Computed values

Formula; Space group; System; Theory; Volume [Å³/atom]; experiment
L12 Zr₃Al; -; 6 GPa; PET-MAD-S 1.6 (machine-learned potential); 19.9; Zr3Al (Pm-3m) at ambient pressure: volume = 21.18 Å³/atom (diffraction)
NiRuAl2; P4/mmm; -; GGA-PBEsol; 12.5; -
inverse perovskite Sc₃InN; -; -; LDA; 16.7; volume = 17.60 Å³/atom (diffraction)
AlB2-type TiB2; P6/mmm; +2% biaxial strain in the (0001) plane; GGA-PBE; 8.8; unstrained TiB2 (P6/mmm): volume = 8.59 Å³/atom (diffraction)
InW₃; Fm3̄m; -; PW91; 17.1; -
O3-NaRhO2; R-3m; -1.5% biaxial strain in the (0001) plane; PET-OMat-S (machine-learned potential); 10.9; unstrained NaRhO2 (R-3m): volume = 10.75 Å³/atom (diffraction)
tetragonal CsO₂; -; +2% (110) biaxial strain; r²SCAN; 23.8; unstrained CsO2 (I4/mmm): volume = 24.55 Å³/atom (diffraction)
α-GeTe; R3m; -1% biaxial strain in the (0001) plane; GGA-PBEsol; 25.9; unstrained GeTe (Fm-3m): volume = 27.27 Å³/atom (diffraction)
hcp Lu; -; -; GGA-PBE; 29.1; volume = 29.50 Å³/atom (diffraction)
fluorite-type AuGa₂; -; -; r²SCAN; 19.0; volume = 18.57 Å³/atom (diffraction)
O3-NaCoO₂; R3̄m; 7.5 GPa; GGA-PBEsol; 8.9; -
CuPt-ordered InGaP2; R3m; -; PET-OMat-S (machine-learned potential); 23.6; -